Calculated properties

C5Ge2Si (space group I-42m) | GFN1-xTB (tight binding) | Voigt–Reuss–Hill shear modulus: 153.3 GPa | Young's modulus (Voigt–Reuss–Hill average): 376.4 GPa | ΔE_mix vs. P-4m2 Si3Ge and P-4m2 GeC3: -189.8 meV per atom
B4MgTi (space group P6/mmm), carbon at the boron position, 6.25% C | DFT (PBE) | density of states within about 0.4 eV of the Fermi energy: 0.186 states/eV per atom
In2Ga3N5 (space group Cm), neutral N vacancy (site 2 of 5), 30-atom cell | DFT (r2SCAN) | largest atomic spin magnetic moment: 0.099 μ_B
sphalerite SeZn | PET-OMat-S+D3(BJ) (machine-learned potential) | atomic volume: 22.7 Å^3/atom [observed: volume = 22.55 Å³/atom (diffraction)]